2H-SiC, -3% uniaxial strain along [0001] / GFN1-xTB (tight binding) / volume 11.1 Å³/atom; vs measured: unstrained SiC (P63mc): volume = 10.34 Å³/atom (diffraction)
AgNi$_{2}$Co (R-3m, no. 166) / PET-OMat-S (machine-learned potential) / elastic constant C44 47.26 GPa / Poisson's ratio (Hill average) 0.327 / longitudinal speed of sound in a polycrystal 5.079 km/s / transverse speed of sound in a polycrystal 2.573 km/s / elastic Debye temperature 369.0 K
SnZnTi$_{2}$ (I-4m2, no. 119) / PET-OMat-S (machine-learned potential) / volume 17.7 Å³/atom
LiTiPtAl (F-43m) / PBEsol / shear modulus (Hill average) 89.33 GPa / Young's modulus (Hill average) 222.8 GPa / elastic constant C11 216.3 GPa / elastic constant C12 112.0 GPa / elastic constant C44 128.1 GPa